Simulation summary

At the r2SCAN+rVV10 level, the sodium thallium calcium iodide Na<sub>3</sub>Tl<sub>3</sub>CaI<sub>8</sub> (No. 166) shows a theoretical min. direct gap of 3.47 eV and a theoretical SOC-corrected band gap of 2.68 eV.

According to DFT-r2SCAN, the cesium gallium fluoride Cs<sub>2</sub>GaF<sub>5</sub> (No. 123) has a theoretical min. direct gap of 6.64 eV.

According to DFT-r2SCAN, the copper indium sulfide CuIn<sub>5</sub>S<sub>8</sub> (No. 5) has a theoretical min. direct gap of 0.65 eV. In the lab, CuIn5S8 (alloy, Fd-3m) shows a smallest direct gap of 1.62 eV (300 K, photoresponse edge of a surface barrier).

According to DFT-HSE06, the lithium silver bromide LiAgBr<sub>2</sub> (No. 115) has a theoretical min. direct gap of 3.68 eV and a theoretical SOC-corrected band gap of 3.62 eV.

At the DFT-HSE06 level, Se (Cc) shows a theoretical min. direct gap of 2.40 eV and a theoretical SOC-corrected band gap of 2.09 eV. As measured, Se (P3121) has a band gap of 1.74 eV. As measured, Se (P3221) has a smallest direct gap of 1.95 eV (at an unstated temperature).

At the DFT-HSE06 level, the magnesium titanium oxide MgTi<sub>2</sub>O<sub>5</sub> (No. 63) shows a theoretical min. direct gap of 4.56 eV and a theoretical SOC-corrected band gap of 4.52 eV. In the lab, MgTi2O5 (Cmcm) shows a band gap of 3.4 eV (pseudobrookite).

At the DFT-HSE06 level, the manganese niobium oxide MnNbO<sub>3</sub> (No. 2) shows a theoretical min. direct gap of 1.84 eV.

According to DFT-HSE06, the potassium manganese aluminum oxide KMnAlO<sub>4</sub> (No. 10) has a theoretical min. direct gap of 4.25 eV.

According to DFT-HSE06, the lithium iron bromide LiFeBr<sub>4</sub> (No. 82) has a theoretical min. direct gap of 3.03 eV.

At the DFT-HSE06 level, the cesium lithium yttrium chloride CsLiYCl<sub>5</sub> (No. 15) shows a theoretical min. direct gap of 6.20 eV and a theoretical SOC-corrected band gap of 6.20 eV.

At the DFT-HSE06 level, the indium molybdenum fluoride InMoF<sub>6</sub> (No. 148) shows a theoretical min. direct gap of 3.48 eV.

At the GW (G0W0 from r2SCAN) level, the sodium samarium bromide Na<sub>3</sub>SmBr<sub>6</sub> (No. 148) (remark: 4f levels left out) shows a theoretical min. direct gap of 7.47 eV, a quasiparticle weight at the valence band maximum of 0.81 and a quasiparticle residue at the bottom of the conduction band of 0.85.

According to r2SCAN+U, the uranium neptunium oxide UNpO<sub>5</sub> (No. 15) has a theoretical min. direct gap of 1.41 eV and a theoretical SOC-corrected band gap of 1.17 eV.

At the DFT-HSE06 level, Cs<sub>3</sub>KN<sub>2</sub>O<sub>6</sub> (No. 164) shows a theoretical min. direct gap of 3.02 eV.

At the DFT-HSE06 level, C<sub>14</sub>H<sub>4</sub>Cl<sub>2</sub>N<sub>2</sub>O<sub>6</sub> (No. 14) shows a theoretical min. direct gap of 3.19 eV and a theoretical SOC-corrected band gap of 3.16 eV.

According to DFT-HSE06, SrCa2WO6 (R-3) has a theoretical min. direct gap of 4.96 eV, a theoretical SOC-corrected band gap of 4.70 eV and a theoretical lowest direct energy gap with spin–orbit effects of 4.89 eV.